DFT results

PBEsol+DMFT run on NbAsS (Immm) finished: highest long-lived on-site d-electron moment in the paramagnetic (PM) phase = 0.188 μ_B, max. d-shell μ_inst = 1.687 μ_B, quasi-particle mass in units of the bare band mass = 1.143
GAM run on orthorhombic CrSi2 (Fddd), +2% equibiaxial strain in (001) (remark: without LO-TO splitting) finished: top zone-centre optical mode = 569 cm^-1 [observed: CrSi2 (P6222): highest zone-centre phonon = 456 cm⁻¹ (the highest Raman-active mode, at 295 K, by Raman spectroscopy, on a single crystal)]
HSE06 run on rhombohedral In4GaP2Sb3 (R3m), -2% equibiaxial strain in (0001) finished: computed band-gap energy = 0.00 eV
MS2 run on SiWCN (P3m1) finished: D(E) averaged from about 0.2 eV below to about 0.2 eV above E_F = 0.673 states/eV per atom, mean magnitude of the group velocity on the Fermi surface = 2.606 10⁵ m/s